Calculated properties

Within DFT (PBE), orthorhombic Cu₃ZnF₈ [Cmmm] (remark: doubtful: it includes the strain energy of another functional's geometry) is found to have an enthalpy of formation of -1.69 eV/atom.
rhombohedral CdSnO₃ [R32] was studied in DFT (PBE), where its calculated smallest direct gap equals 0.707 eV. When CdSnO3 (Pnma) is measured, the optical gap is 3.0 eV (at an unstated temperature).
Within DFT (PBEsol), orthorhombic TiSiO₄ [Cmmm] (-2.25% biaxial strain parallel to (010)) is found to have a calculated energy gap of 1.04 eV.
L12 Cu₃Pt was studied in DFT (PBE), where its density equals 12.36 g/cm^3, its average nearest-neighbour interatomic distance equals 2.636 Å, its lattice constant a equals 3.728 Å and its average distance from the Cu site to its 12 nearest neighbors equals 2.636 Å. In the lab, it shows a = 3.68 Å (cP4).
Within DFT-LDA, rhombohedral Mg₃Zn₂O₅ [R-3m] is found to have an electron effective mass m* of 0.32 mₑ.
Within WC, zinc-blende AlAs [F-43m] (-3% biaxial strain in the (001) plane) is found to have a calculated energy gap of 1.27 eV. As measured, unstrained AlAs (F-43m) has a band gap of 2.16 eV (298 K).
Within DFT (PBEsol), 2H-SiC [P6₃mc] (under biaxial strain of +1.5% in the (10-10) plane, other dimensions fixed) is found to have a calculated energy gap of 2.06 eV. In the lab, unstrained SiC (2H, P63mc) shows a band gap of 3.2 eV.
BaPbO2 [Pma2] was studied in rev-vdW-DF2, where its directionally averaged hole effective mass (harmonic mean) equals 0.447 mₑ.
IrCoAl2 [Fm-3m] was studied in PET-OMat-S (machine-learned potential), where its arithmetic mean of the Voigt and Reuss shear moduli equals 88.95 GPa, its Hill-averaged Young's modulus equals 232.4 GPa, its C11 equals 274.9 GPa, its C12 equals 162.7 GPa, its C44 equals 121.2 GPa and its Poisson's ratio (Hill) equals 0.306.
cubic Ti [Fm-3m] was studied in r2SCAN meta-GGA, where its bulk modulus B_0 equals 112 GPa. When Ti (hcp alpha phase, P63/mmc) is measured, the bulk modulus is 114 GPa (compression experiment).
Within PET-OMat-S (machine-learned potential), GdScTe2 [R-3m] (-0.8% uniaxial strain along [1-100]) is found to have a volume of 28.0 Å^3/atom.
Within DFT (PBE), L12 FePd3 [Pm-3m] is found to have a magnetic moment per atom of 1.08 μ_B/atom. In experiments on FePd3 (Pm-3m), the saturation moment per atom is 1.147 μB (experimental moment per unit cell).
Within GFN1-xTB (tight binding), Ru (+1.5% biaxial strain parallel to (0001)) is found to have an E_strained − E_unstrained of 9.199 meV atom⁻¹ and an average in-plane stress (tensile positive) of 6.291 GPa.
orthorhombic Ba₃HfTi₂O₉ [Cmmm] was studied in MACE-MPA-0+D3(BJ) (machine-learned potential), where its volume equals 13.5 Å^3/atom.
Within SevenNet-0 (machine-learned potential), Ag3Cu3Sn2 [Amm2] (+0.5% uniaxial strain along [010]) is found to have a volume of 17.0 Å^3/atom.
orthorhombic CoNiSi₂ [Pmm2] was studied in WC, where its magnetic moment per atom equals 0.07 μ_B/atom.
beta-tin Si [I41/amd] was studied in DFT (PBEsol), where its electronic density of states near the Fermi level (within about 0.2 eV) equals 0.353 states/eV per atom and its mean Fermi velocity ⟨v_F⟩ equals 12.71 10⁵ m/s.
CuAlC2O6 [R-3] (+1.5% biaxial strain in the (0001) plane) was studied in r2SCAN meta-GGA, where its volume equals 9.2 Å^3/atom.
hexagonal MgZnSe₂ [P6₃mc] (+1.2% biaxial strain parallel to (0001)) was studied in PET-MAD-S 1.6 (machine-learned potential), where its E_strained − E_unstrained equals 2.183 meV atom⁻¹ and its average in-plane stress (tensile positive) equals 1.170 GPa.
trigonal B₃NPAs [P3m1] was studied in PET-OMAD-S (machine-learned potential), where its lowest ω_opt(Γ) (< 0 if imaginary) equals 153.9 cm-1.
Within DFT (PBEsol), NaHgAs3O6 [R3] (remark: doubtful) is found to have a directionally averaged hole effective mass (harmonic mean) of 1.038 mₑ.
NaAg3I4 [P-43m] (+1.5% biaxial strain in the (001) plane, other dimensions held) was studied in GFN1-xTB (tight binding), where its electron effective mass m* equals 0.28 mₑ.
cubic Mg₇Ti [Fm-3m] was studied in EAM (force field), where its volume equals 21.7 Å^3/atom.
monoclinic Ni₃Al₄ [C2/m] was studied in DFT (PBEsol) (remark: without LO-TO splitting), where its ω_max(Γ) equals 377 cm-1.
Within DFT-LDA, hexagonal InGaSe₂ [P-6m2] is found to have a volume of 25.5 Å^3/atom.
hexagonal MoRu₃ [P6₃/mmc] (-1.5% biaxial strain parallel to (0001)) was studied in SevenNet-l3i5 (machine-learned potential), where its volume equals 14.1 Å^3/atom.
ZnCdSn2O6 [R3] was studied in DFT (PBE) (remark: doubtful), where its directionally averaged hole effective mass (harmonic mean) equals 2.700 mₑ.
Within CHGNet 0.3.0 (machine-learned potential), tetragonal PbGdV₂O₅ [P4/mmm] is found to have a lowest ω_opt(Γ) (< 0 if imaginary) of -134.2 cm-1.
NbNiSi [Pnma] was studied in DFT (PBE), where its lattice constant a equals 6.248 Å, its cell parameter along the b axis equals 3.689 Å and its c lattice constant equals 7.111 Å.
Within DFT (PBE), wurtzite SiGe is found to have a volume of 22.1 Å^3/atom.
Within DFT (PBE), TaAl [P-6m2] is found to have an enthalpy of formation of -0.19 eV/atom. When TaAl (phase not stated) is measured, the formation enthalpy is -19.2 kcal/mol (298 K).
Within PET-MAD-S 1.6 (machine-learned potential), rhombohedral CoNi₃Si₈ [R-3m] is found to have a volume of 12.7 Å^3/atom.